1. Hf4CN2 (space group I-4m2, #119): HSEsol volume 13.3 Å³ per atom
2. ZrTiS2Se2 (space group P-3m1, #164), under 6 GPa: rVV10 volume 20.4 Å³ per atom
3. Bi2Mg2Sr (space group Fmmm, #69): DFT (r2SCAN) volume 31.1 Å³ per atom
4. PdSrCl4 (space group I4/mcm, #140): DFT (PBEsol) volume 24.6 Å³ per atom
5. Ga3Ru2 (space group I4/mmm, #139): DFT (PBEsol) volume 13.7 Å³ per atom
6. ilmenite-type MgGeO3 (space group R-3): DFT (PBEsol) volume 9.8 Å³ per atom; vs lab value: volume 9.67 Å³/atom (diffraction)
7. HgZn4O5 (space group I4/m, #87): DFT (PBEsol) volume 10.7 Å³ per atom
8. ZnCu2Zr (space group Fm-3m, #225): DFT (PBEsol) volume 14.4 Å³ per atom; vs lab value: volume 14.75 Å³/atom (diffraction)
9. HgCd3Mg2Te6 (space group P3m1, #156): DFT-LDA volume 33.5 Å³ per atom
10. NbMoSe3Te (space group P3m1): HSE06+D3(BJ) volume 20.4 Å³ per atom
11. YInSi2O7 (space group C2): PET-OMAD-S (machine-learned potential) volume 12.5 Å³ per atom
12. Ge2Sn7C (space group R3m, #160): PET-OMat-S (machine-learned potential) volume 29.9 Å³ per atom
13. Ag2PtPd (space group F222, #22): EAM (force field) volume 15.4 Å³ per atom
14. V4N3 (space group I4/mmm, #139): DFT (PBEsol) volume 9.2 Å³ per atom
15. GaAgGeSe4 (space group I-4, #82), [100] axis strained uniaxially by +1.2%: DFT (r2SCAN) volume 25.6 Å³ per atom
16. Sr6Ca2N4Se (space group R3m): DFT (r2SCAN) volume 26.8 Å³ per atom